Computed values

We ran DFT-r2SCAN on Cu$_3$PSe$_2$S$_2$ in Pmn2$_1$ and found that its ΔH$_f$ is -0.27 eV atom⁻¹.
We ran DFT-r2SCAN on the B1 ScSe (100) surface and found that its γ$_{surf}$ is 0.44 J/m2.
When NiAs-type CuSn is calculated with DFT-r2SCAN, the mean atomic volume is 18.6 Å³/atom. As measured, it has a volume of 19.33 Å³/atom (diffraction).
We ran r2SCAN+rVV10 on the LaCuTeS (11-1) surface in P2$_1$/c and found that its VBM depth below vacuum is 4.77 eV.
We ran DD-RSH-CAM with spin-orbit coupling on Th$_3$N$_4$ in R-3m and found that its calculated excess of the smallest direct bandgap over the fundamental bandgap at the DD-RSH-CAM level is 0.43 eV.
When Na2Nb4O11 in R-3c is calculated with HSE06, on the structure from r2SCANh, of the electrons alone, at long wavelengths, the HSE06 refractive index is 2.249 and the HSE06 birefringence is 0.079.
When Mn3(SeO3)4 in P21/c (temperature: 300) is calculated with Boltzmann equation in r2SCAN+U (remark: without scattering by spins), the mean phonon thermal conductivity κ$_{ph}$ at room temperature calculated using r2SCAN with a Hubbard U correction is 2.05 W/m·K, the κ$_{lat}$ along the lowest-conductivity axis (T = 300 K, BTE, r²SCAN+U) is 1.59 W/m·K and the lattice thermal conductivity anisotropy κ$_{max}$/κ$_{min}$ at room temperature (r2SCAN+U, BTE) is 1.62.
When CaNi$_6$Si$_4$ in P-6m2 is calculated with DFT-r2SCAN, the bulk modulus is 172 GPa.